First-principles data

Crystal, Space group, Case, Method, V/N [Å³ per atom], experimental value
rhombohedral BaTiO₃, -, under an applied pressure of 3 GPa, CHGNet 0.3.0 (machine-learned potential), 13, BaTiO3 (R3m) at ambient pressure: volume 12.84 Å³/atom (diffraction)
Li₂GaAlO₄, C2/m, -, PBEsol, 8, -
ordered PdGe₀.₂₅Si₀.₇₅, P2₁, -, r2SCAN, 15, -
TiRuO₄, Pmn2₁, uniaxial strain ∥ [001]: -1.5%, PBEsol, 10, -
NaBaGaF6, P312, -, PBE, 17, -
GdYMnSe₄, P2₁, -, PBE+U, 25, -
GeVCSn, P4̄m2, -, LDA, 17, -
Hf₃W₃Zr₂C₄, P3m1, -, PBEsol, 15, -
SrGeCO, P3m1, -, r2SCAN, 19, -
LiCl, I4/mmm, -, rev-vdW-DF2, 20, LiCl (Fm-3m): volume 17.00 Å³/atom (diffraction)
purple plague (AuAl₂), -, uniaxial strain ∥ [001]: +0.8%, PET-OMat-S (machine-learned potential), 18, unstrained AuAl2 (Fm-3m): volume 18.00 Å³/atom (diffraction)
InAlAs2, F-43m, -, PBEsol, 25, -
HfSi₇C₈, Pm, -, r2SCAN, 11, -
Li₂PbSnTe₄, I4̄, -, PBEsol, 35, -
WC-type MoN, P-6m2, -3% biaxial strain in the (0001) plane, PBE, 10, unstrained MoN (P63mc): volume 10.01 Å³/atom (diffraction)
VNbN₂, P3m1, under an applied pressure of 1.5 GPa, r2SCAN, 12, -
ordered Hg₀.₅Zn₀.₅Te, P4̄m2, -, PET-MAD-S 1.6+D3(BJ) (machine-learned potential), 31, -
AgCuAl2, P3m1, -, MACE-MPA-0 (machine-learned potential), 15, -
VO, R3̄m, -, PBE+U, 10, VO (Fm-3m): volume 8.57 Å³/atom (diffraction)
cubic BaSnO3, Pm-3m, -1% uniaxial strain along [111], CHGNet 0.3.0 (machine-learned potential), 15, unstrained BaSnO3 (Pm-3m): volume 13.87 Å³/atom (diffraction)
NaBiHf₂O₆, P4mm, -, PBE, 14, -
HfMo2N3, C2/m, +1.6% uniaxial strain along [010], PBE, 11, -
Sn4S2SeTe, Pm, -0.5% biaxial strain in the (001) plane, rev-vdW-DF2, 27, -
ordered Mg₀.₅Zn₀.₅O, R3m, -, PBE, 12, -
Sn2CO2, I-4m2, -, PBE, 15, -
Ta₂NbN₃, Cm, -2.4% (001) biaxial strain, MACE-MPA-0 (machine-learned potential), 11, -
SbNbF₈, C2/m, -, PBE+D3(BJ), 15, -
InGaS2, P3m1, -, r²SCAN+D3(BJ), 24, -
TiSi₂C₃, P3m1, -, rVV10, 11, -
InAlO3, R3c, +2% biaxial strain in the (0001) plane, PET-OMat-S (machine-learned potential), 11, -
CuAu-ordered GaP₀.₅As₀.₅, P4̄m2, -, r²SCAN+D3(BJ), 21, -
open-framework Si (Si24), -, under an applied pressure of 8 GPa, PET-MAD-S 1.6 (machine-learned potential), 20, Si (Fd-3m) at ambient pressure: volume 20.02 Å³/atom (diffraction)